Calculations on Pt7CoSi2 (space group I4/mmm, no. 139) with MACE-MPA-0 (machine-learned potential) yield a volume per atom of 15.3 Å³ per atom.
Calculations on full-Heusler GaRu2Ti with r²SCAN-L yield a volume per atom of 14.1 Å³ per atom.
With DFT (LDA), we obtain for LiPbSeF (space group P4/nmm, no. 129) a volume per atom of 18.3 Å³ per atom.
With DFT-r2SCAN, we obtain for Co8Fe (space group I4/mmm, no. 139) a volume per atom of 10.9 Å³ per atom.
With rev-vdW-DF2, we obtain for Tl3Pd2Y (space group P6/mmm, no. 191) a volume per atom of 23.4 Å³ per atom.
Calculations on SbTeSe3 (space group P2_1/m, no. 11) (at 1.5 GPa) with DFT-PBEsol (remark: doubtful: the cell's symmetry or starting geometry may have kept it from a lower structure) yield a volume per atom of 27.2 Å³ per atom.
With DFT (LDA), we obtain for WZr4 (space group I4/m, no. 87) a volume per atom of 20.1 Å³ per atom.
As measured, unstrained BiInO3 (Pna21) has a volume of 13.99 Å³/atom (diffraction). Calculations on BiInO3 (space group Pna21) (+0.8% uniaxial strain along [010]) with PET-OMAD-S (machine-learned potential) yield a volume per atom of 14.0 Å³ per atom.
With DFT-PBEsol, we obtain for Al3CuIr3 (space group R3m, no. 160) (-3.6% biaxial strain in the (10-10) plane) a volume per atom of 13.4 Å³ per atom.
With PET-OMat-S (machine-learned potential), we obtain for RuMnTa2 (space group P4/mmm, no. 123) a volume per atom of 15.1 Å³ per atom.
Calculations on ordered Al0.75Ga0.25N (space group Pm-3m, no. 221) with SCAN yield a volume per atom of 8.5 Å³ per atom.
With DFT-r2SCAN, we obtain for Ni2Pd2W (space group C2/m, no. 12) a volume per atom of 13.2 Å³ per atom.
With DFT-PBEsol, we obtain for Nb6V (space group R-3) a volume per atom of 16.9 Å³ per atom.
With PET-OMat-S (machine-learned potential), we obtain for PtPdV (space group Pmmn, no. 59) a volume per atom of 14.6 Å³ per atom.
Calculations on ZnBiNO (space group P4/nmm) (at 12 GPa) with DFT-PBEsol yield a volume per atom of 12.4 Å³ per atom.
With DFT-PBEsol, we obtain for AuNaC2 (space group P4/mmm, no. 123) a volume per atom of 18.0 Å³ per atom.
With MS-PBEl, we obtain for ZrNbN2 (space group P-6m2, no. 187) a volume per atom of 11.3 Å³ per atom.
With LAK, we obtain for SrMoSe4 (space group I41/amd) a volume per atom of 34.1 Å³ per atom.
Calculations on SmAgSe2 (space group R-3m, no. 166) with DFT-r2SCAN yield a volume per atom of 24.8 Å³ per atom.
Calculations on CoFe3N4 (space group Pmm2) with DFT-r2SCAN yield a volume per atom of 9.3 Å³ per atom.
Calculations on D019 InNi3 (-2.4% uniaxial strain along [0001]) with PET-OMat-S (machine-learned potential) yield a volume per atom of 12.9 Å³ per atom.
Measurements on unstrained MoMgN2 (P63/mmc) find a volume of 9.68 Å³/atom (298 K, diffraction). With CHGNet 0.3.0+D3(BJ) (machine-learned potential), we obtain for rocksaline MoMgN2 (+3% biaxial strain in the (0001) plane) a volume per atom of 9.9 Å³ per atom.
With DFT-r2SCAN, we obtain for SrRu2O6 (space group P63/mcm) a volume per atom of 13.7 Å³ per atom.
With DFT-HSE06, we obtain for ordered In0.5Al0.5BAs2 (space group I-42m, no. 121) a volume per atom of 19.0 Å³ per atom.